AlB₃N₄ [R3m] by rVV10 -> lattice constant a 2.653 Å, lattice constant c 39.02 Å, density 2.417 g/cm³, mean distance to the nearest neighbour 1.564 Å, shortest distance from B to its first shell of neighbours 1.532 Å, longest distance from B to its first shell of neighbours 1.532 Å
CdFeO₄ [Imma], at 9 GPa by PBEsol -> lattice constant a 5.109 Å, lattice constant b 5.837 Å, lattice constant c 9.695 Å, density 5.336 g/cm³, mean distance to the nearest neighbour 1.744 Å, mean distance from the Fe site to its 6 nearest neighbours 1.847 Å
Al₄MgO₈Zn [F4̄3m], +1% biaxial strain in the (111) plane by PBE -> lattice constant a 8.213 Å, density 3.905 g/cm³, mean distance to the nearest neighbour 1.945 Å, shortest distance from Al to its first shell of neighbours 1.936 Å, longest distance from Al to its first shell of neighbours 1.954 Å, strain normal to the (111) plane -0.501 %
ordered Ge₀.₁Si₀.₉ [I4̄] by PBEsol -> lattice constant a 8.621 Å, lattice constant c 5.453 Å, density 2.667 g/cm³, mean distance to the nearest neighbour 2.356 Å, shortest distance from Si to its first shell of neighbours 2.351 Å, longest distance from Si to its first shell of neighbours 2.396 Å
Al₂LiNaSe₄ [C222₁] by PBEsol -> lattice constant a 9.136 Å, lattice constant b 9.609 Å, lattice constant c 9.165 Å, density 3.300 g/cm³, mean distance to the nearest neighbour 2.452 Å
Ga₂LiPd [Fm3̄m], at 10 GPa by r2SCAN -> lattice constant a 5.942 Å, density 8.004 g/cm³, mean distance to the nearest neighbour 2.573 Å, shortest distance from Pd to its first shell of neighbours 2.573 Å, longest distance from Pd to its first shell of neighbours 2.573 Å, change in volume -7.938 %; vs measured: Ga2LiPd (Fm-3m) at ambient pressure: a = 6.055 Å (diffraction)
AlCoN₂Ti₄ [P6̄m2] by r2SCAN -> lattice constant a 2.951 Å, lattice constant c 13.06 Å, density 5.148 g/cm³, mean distance to the nearest neighbour 2.230 Å, shortest distance from Ti to its first shell of neighbours 2.074 Å, longest distance from Ti to its first shell of neighbours 2.096 Å
B2 AlIr by PBEsol -> lattice constant a 2.990 Å, density 13.62 g/cm³, mean distance to the nearest neighbour 2.589 Å; vs measured: a = 2.988 Å (polycrystal, X-ray diffraction), density = 13.709 g/cm³ (X-ray)